Computed values

- Co$_{4}$B$_{3}$ (C2/c): GGA-PBEsol shortest center-to-vertex distance in the B coordination polyhedron 1.864 angstrom, maximum distance from B to its first-shell neighbors 2.333 angstrom
- CrMoCN (P3m1): GGA-PBEsol theoretical band gap 0.00 eV
- WSSe, sheet: GGA-PBE (remark: doubtful) ionisation energy 5.04 eV
- yttrium orthoscandate (P6$_{3}$/mmc), biaxial ε$_{∥}$ = -1.5%, (0001) plane: LAK theoretical band gap 3.76 eV [measured: YScO3 (phase not stated): band gap = 5.8 eV (film, co-sputtered on Ge)]
- Sr$_{6}$V$_{5}$O$_{15}$ (P1): PBE+U volume per atom 13.9 Å³/atom
- HfVO4 (P21), no spin: GGA-PBE volume per atom 10.4 Å³/atom
- AgAuCo2In8 (P422): PET-OMat-S (machine-learned potential) volume per atom 20.8 Å³/atom
- 2H-CuAlO2 (P63/mmc), -3.6% biaxial strain in the (0001) plane, other dimensions held: r²SCAN (remark: without LO-TO splitting) highest optical phonon frequency at Γ 923 1/cm [measured: unstrained CuAlO2 (delafossite 3R, R-3m): highest zone-centre phonon = 773 cm⁻¹ (powder, 300 K, Raman spectroscopy)]
- Fe$_{2}$CoNi (Pmmm): MACE-MPA-0 (machine-learned potential) volume per atom 11.5 Å³/atom
- Mg2SnGeO6 (R3), on the lattice of Mg2TiGeO6: HSE theoretical band gap 5.15 eV
- rubidium iron molybdate (P$\bar{3}$m1), [1$\bar{1}$00] axis strained by +3%, remaining dimensions unchanged: DFT-LDA theoretical band gap 0.00 eV
- ordered Ga$_{0.5}$Al$_{0.5}$As$_{0.875}$Sb$_{0.125}$ (Pm): GGA-PBEsol ΔE$_{f}$ -0.33 eV per atom
- Ge$_{5}$Si (P3m1): PBE0 theoretical band gap 1.31 eV
- ordered In$_{0.5}$Ga$_{0.5}$P$_{0.5}$As$_{0.5}$ (P3m1), [0001] axis strained by +2.25%, remaining dimensions unchanged: PET-OMAD-S (machine-learned potential) lowest q = 0 optical phonon frequency ν$_{opt}$ (minus sign if imaginary) 53.01 1/cm
- InScO$_{3}$ (R$\bar{3}$c): GGA-PBE hole effective mass (harmonic mean over directions) 0.770 m_0
- Ti$_{2}$CoCu (P4/mmm), shear strain of +6.75% between the [100] and [001] directions: GGA-PBEsol ⟨d$_{NN}$⟩ 2.492 angstrom, shortest center-to-vertex distance in the Cu coordination polyhedron 2.602 angstrom, maximum distance from Cu to its first-shell neighbors 3.111 angstrom
- ordered Ge$_{0.875}$Sn$_{0.125}$ (Cm): MACE-MPA-0 (machine-learned potential) ΔE$_{f}$ 0.02 eV per atom
- Ag$_{3}$CuI$_{4}$ (R$\bar{3}$m): PET-OMAD-S (machine-learned potential) volume per atom 25.6 Å³/atom
- ordered Mo$_{0.5}$W$_{0.5}$O$_{3}$ (P4mm), [110] axis strained by -3.6%, remaining dimensions unchanged: GW (G₀W₀@PBE) (remark: doubtful: the cells may differ in a second way, such as a distortion that only some of them made, so their differences needn't come from the stated change) theoretical E$_{g}$^dir 1.112 eV
- In$_{2}$CO (R$\bar{3}$m): PW91 (remark: doubtful: it includes the strain energy of another functional's geometry) ΔE$_{f}$ 0.08 eV per atom
- NaBiTeSe (P3m1), P3m1 order with 50% unlike pairs: GGA-PBE ΔE$_{f}$ -0.48 eV per atom
- Na3As-type trilithium phosphide: GGA-PBEsol lowest q = 0 optical phonon frequency ν$_{opt}$ (minus sign if imaginary) 127.4 1/cm
- ScTaFe$_{2}$ (Fm$\bar{3}$m): GGA-PBEsol theoretical band gap 0.00 eV
- niobium monophosphide (Fm$\bar{3}$m): GGA-PBEsol B$_{0}$ 186 GPa [measured: NbP (I41md): bulk modulus = 207 GPa (synchrotron XRD in a diamond anvil cell)]